First-principles data

Hf₂GeTiO₈ [No. 111] by r2SCAN+rVV10 → theoretical band gap 3.25 eV
GdZnTl [P63/mmc] by MACE-MPA-0 (machine-learned potential) → formation energy -0.34 eV per atom
Rb2SnGeBr6 [P4/mmm], on the lattice of Rb2SnGeI6 by PBEsol → mean distance to the nearest neighbour 3.130 Å, mean distance from the Br site to its 2 nearest neighbours 2.999 Å
w-BN by B3PW91 → theoretical smallest direct gap 10.21 eV [experimental value: BN (hexagonal layered, P63/mmc): smallest direct gap 6.36 eV (film, 300 K, photocurrent excitation spectroscopy)]
HfNb2N3 [P2/m] by PBEsol → density of states within about 0.4 eV of the Fermi level 0.407 states/eV per atom
NiO [No. 194] by PBE (remark: doubtful) → volume 10.8 Å³ per atom [experimental value: NiO (Fm-3m): volume 9.08 Å³/atom (diffraction)]
Zr4AlSn [P-6m2] by PET-OMAD-S (machine-learned potential) → shear modulus (Hill average) 50.74 GPa, Young's modulus (Hill average) 131.1 GPa, elastic constant C11 180.2 GPa, elastic constant C12 95.99 GPa, elastic constant C13 44.86 GPa, elastic constant C33 213.8 GPa
AuZn₃ [No. 221] by PBE → bulk modulus 94 GPa
ThOs₂Si₂ [No. 139], under uniaxial strain of +1.5% in the [001] direction by SevenNet-0 (machine-learned potential) → energy relative to the unstrained cell 1.705 meV/atom, uniaxial stress, positive in tension 2.100 GPa
MoOSe [No. 129] by LDA (VWN) → density of states within about 0.2 eV of the Fermi level 0.569 states/eV per atom
Si5Ge3 [P-43m], -2% biaxial strain in the (110) plane by GFN1-xTB (tight binding) (remark: doubtful: the gap is so narrow that the bands may be crossed or inverted) → theoretical smallest direct gap 0.037 eV
hcp Cu [P63/mmc] by PBEsol → density of states within about 0.2 eV of the Fermi level 0.321 states/eV per atom, mean Fermi velocity 10.02 10⁵ m/s
TiSiC₂ [No. 115] by PBEsol → volume 11.6 Å³ per atom
Sr₂FeTeO₆ [No. 225] by PBEsol → formation energy -2.01 eV per atom
TiNiGe half-Heusler by LDA → formation energy -0.75 eV per atom
ScIrAs [No. 189] by PBEsol → bulk modulus 179 GPa
V₂MnSi [No. 225] by PBE (remark: doubtful) → density of states within about 0.2 eV of the Fermi level 1.300 states/eV per atom, mean Fermi velocity 2.373 10⁵ m/s, spin polarisation near the Fermi level -32.01 %, largest spin moment on one atom 1.663 μB
SnGe [No. 186] by GFN1-xTB (tight binding) → transverse speed of sound in a polycrystal 2.048 km/s, elastic Debye temperature 224.7 K
Fe₄AsP [No. 99], biaxial ε∥ = +2.4%, (001) plane by PBEsol (remark: doubtful) → energy relative to the unstrained cell 10.44 meV/atom
monoclinic CoSb₂ [No. 14] by PBE → density of states within about 0.4 eV of the Fermi level 0.309 states/eV per atom
TaNb₃P₄ [No. 5], under uniaxial strain of -1% in the [100] direction by PBEsol → volume 15.4 Å³ per atom
W₂SSe₃ [No. 156], biaxial ε∥ = +1.5%, (0001) plane by LDA → energy relative to the unstrained cell 6.967 meV/atom, mean in-plane stress, positive in tension 3.848 GPa
PtNi5 [P2/m], +1.5% uniaxial strain along [010] by PBE → volume 11.9 Å³ per atom
ReSSe [No. 186], under 3 GPa by PBE+D3(BJ) → lattice constant a 3.090 Å, lattice constant c 12.29 Å, density 9.713 g/cm³, mean distance to the nearest neighbour 2.430 Å, shortest distance from Se to its first shell of neighbours 2.566 Å, longest distance from Se to its first shell of neighbours 2.566 Å
CdMg₄SSe₄ [No. 44] by PBEsol+D3 → volume 25.5 Å³ per atom
Si₂GeO₆ [No. 5] by PBE (remark: doubtful: it includes the strain energy of another functional's geometry) → formation energy -2.29 eV per atom
Hf4GeAlC2 [P-6m2] by SevenNet-l3i5 (machine-learned potential) → formation energy -0.81 eV per atom
BiTe₃ [No. 160] by r2SCAN → density of states within about 0.2 eV of the Fermi level 0.642 states/eV per atom, mean Fermi velocity 7.610 10⁵ m/s
AgNbO3 [Pm-3m] by PET-OMat-S (machine-learned potential) → volume 13.0 Å³ per atom [experimental value: AgNbO3 (Pbcm): volume 12.15 Å³/atom (292 K, diffraction)]
CaPb₂ [No. 194], -3% biaxial (0001) strain at constant perpendicular cell length by LDA → density of states within about 0.2 eV of the Fermi level 0.470 states/eV per atom, energy relative to the unstrained cell 21.86 meV/atom, mean in-plane stress, positive in tension -3.553 GPa
YbMg₂SbBi [No. 156], ε = -2.25% along [0001], all other strain components zero by HSE06 (remark: 4f levels left out) → theoretical band gap 1.00 eV
K₂TaNbO₆ [No. 123], under 2 GPa by PBEsol (remark: doubtful) → mean electron effective mass 0.39 electron masses